Calculated properties

Compound & Symmetry & System & Theory & Remark & Result & observed \\
\hline
Ge5SiP6 & - & sheet & DFT-PBEsol & - & electron affinity χ 4.06 eV & - \\
MnFeAs & #189 & - & DFT-PBE & - & density 7.850 g/cm³; average distance from each atom to its closest neighbor 2.430 angstrom; length of lattice vector a 6.377 angstrom; c-axis lattice parameter 3.346 angstrom; avg. NN distance at the Mn site (11 neighbors) 2.681 angstrom & a = 6.263, c = 3.544 Å (diffraction) \\
YB12 (yttrium dodecaboride) & #225 & constrained to the ZrB12 lattice & RPBE & - & calculated energy band gap 0.00 eV & unstrained YB12 (Fm-3m): band gap 0 eV (a metal, no gap) \\
HfNbO4 & #166 & under biaxial strain of -3% in the (0001) plane & DFT-PBEsol & - & cell volume per atom 10.1 A^3/atom & - \\
Fe3Co2 & P4/mmm & - & DFT-PBE & - & DOS near E_F (about ±0.2 eV) 0.566 states/eV per atom; spin polarization ratio near the Fermi energy -39.48 %; largest atomic spin magnetic moment 2.785 μ_B & - \\
GaBP2 & P3m1 & +2% biaxial strain in the (0001) plane & GW (G0W0 from PBEsol) & - & calculated E_g^dir 1.530 eV & - \\
Zn3As2 (zinc arsenide) & #224 & - & DFT (r2SCAN) & doubtful & DOS near E_F (about ±0.2 eV) 0.127 states/eV per atom & - \\
Co2NiCu2Al5 & #99 & +1.5% biaxial strain in (001), no Poisson relaxation & DFT-PBEsol & doubtful & strain energy 5.703 meV atom⁻¹ & - \\
NiN6H12O4 & #12 & +3.6% [010] uniaxial strain & HSE03 & - & net magnetization 0.09 μB/atom & - \\
CuZn4 & #12 & +1% [100] uniaxial strain & MACE-MPA-0 (machine-learned potential) & - & strain energy 0.367 meV atom⁻¹; σ (uniaxial, tension positive) 0.865 GPa & - \\
A15 Nb3Os & - & +2% [001] uniaxial strain & DFT-PBE & - & cell volume per atom 17.3 A^3/atom & unstrained Nb3Os (Pm-3n): volume 16.79 Å³/atom (diffraction) \\
NaScBi2Sb2 & #6 & - & DFT (r2SCAN) & - & calculated energy band gap 0.00 eV & - \\
GeTe (germanium telluride) & - & atomically thin sheet & DFT (LDA) & without LO-TO splitting & highest optical phonon frequency at Γ 192 cm^-1 & - \\
CuTlC2O6 & #148 & - & MACE-MPA-0 (machine-learned potential) & without LO-TO splitting & highest optical phonon frequency at Γ 1296 cm^-1 & - \\
ZnTeMoO6 & - & atomically thin sheet & GLLB-SC & - & calculated energy band gap 4.62 eV & - \\
ordered PbS0.5Se0.5 & #38 & - & rev-vdW-DF2 & - & cell volume per atom 27.4 A^3/atom & - \\